Simulation summary

Experiment gives MoS2 (P63/mmc) a highest zone-centre phonon of 470 cm⁻¹ (300 K, infrared reflectivity). According to r²SCAN+rVV10, moly disulfide (MoS₂) (space group P6₃mc) (remark: without LO-TO splitting) has a highest-frequency Γ mode without LO–TO splitting of 408 cm-1.
According to HSE, Ag₂CdVS₂Te₂ (space group Fmm2) (remark: without LO-TO splitting) has a highest-frequency Γ mode without LO–TO splitting of 416 cm-1.
At the MACE-MPA-0 (machine-learned potential) level, YV₂Al₄ (space group I4/mmm) shows a VRH shear modulus G of 69.08 GPa, an E_Hill of 169.5 GPa, an elastic modulus C11 of 178.7 GPa, an elastic modulus C12 of 87.97 GPa, an elastic modulus C13 of 47.67 GPa and an elastic modulus C33 of 208.1 GPa.
According to r²SCAN, wurtzite indium monophosphide (-1.6% strain applied along the [112̄0] axis) has an energy difference ΔE with respect to the unstrained lattice of 1.952 meV/atom and a σ_uniaxial (tensile > 0) of -1.527 GPa.
According to GGA-PBEsol, MoGeSi (space group C2/c) (remark: without LO-TO splitting) has a highest-frequency Γ mode without LO–TO splitting of 376 cm-1.
At the GGA-PBEsol level, YNiZn4 (space group R3m) (remark: without LO-TO splitting) shows a highest-frequency Γ mode without LO–TO splitting of 284 cm-1.
According to HSE, TiAgZnAl (space group F4̄3m) has a formation energy of -0.03 eV atom⁻¹.
At the HSE level, CdAl₂Te₄ (space group I422) shows a calculated Eg of 0.00 eV.
At the GGA-PBEsol level, V2GaC (space group P63/mmc) (+1.2% uniaxial strain along [11-20]) (remark: without LO-TO splitting) shows a highest-frequency Γ mode without LO–TO splitting of 727 cm-1.
According to r²SCAN+D3(BJ), LiScI₄ (space group P2/m) (remark: doubtful) has an electron effective mass of 1.01 mₑ.
According to AM05, CsAcSSe (space group R3m) has an electron effective mass of 0.58 mₑ.
At the GGA-PBEsol level, TaTi₂Al₄ (space group I4/mmm) shows a density of states N(E) averaged over approximately EF ± 0.2 eV of 0.538 states/eV per atom, a VRH shear modulus G of 79.15 GPa, an E_Hill of 197.4 GPa, an elastic modulus C11 of 218.3 GPa, an elastic modulus C12 of 123.8 GPa and an elastic modulus C13 of 73.00 GPa.